DFT results

r2SCAN meta-GGA run on TaV2WMo5 in Cmc2_1 finished: volume = 15.3 Å³/atom
r2SCAN meta-GGA run on Y4RhIn3 in P4/mmm finished: volume = 24.9 Å³/atom
r2SCAN meta-GGA run on Sr2Pt4InAs3 in P-4m2 finished: volume = 20.7 Å³/atom
r2SCAN meta-GGA run on Ti8CuC4 in C2/m finished: volume = 13.2 Å³/atom
r2SCAN+rVV10 run on La7IrI12 in R-3 finished: volume = 41.1 Å³/atom
r2SCAN meta-GGA run on Na7Al3O8 in P-1 finished: volume = 12.7 Å³/atom [experiment: volume = 12.83 Å³/atom (diffraction)]
r2SCAN meta-GGA run on CaAgIn2 in Cmcm finished: volume = 24.1 Å³/atom
r2SCAN meta-GGA run on Tb2Rh3Ge5 in Ibam finished: volume = 17.7 Å³/atom
r2SCAN+rVV10 run on Ca8As5P in I-4 finished: volume = 24.8 Å³/atom
r2SCAN meta-GGA run on TaFePt6 in P4/mmm finished: volume = 15.2 Å³/atom
r2SCAN meta-GGA run on YHf2ZrN4 in Imma finished: volume = 12.3 Å³/atom
r2SCAN+U run on PbPuV2O8 in C2/m finished: volume = 16.4 Å³/atom
r2SCAN meta-GGA run on La2Mg2In3 in Cmcm finished: volume = 28.1 Å³/atom
r2SCAN meta-GGA run on Rh4IrCu in C2/m finished: volume = 13.5 Å³/atom
r2SCAN meta-GGA run on Co2RhPt3 in Cmmm finished: volume = 13.8 Å³/atom
r2SCAN meta-GGA run on AgZrGe2O7 in C2 finished: volume = 13.3 Å³/atom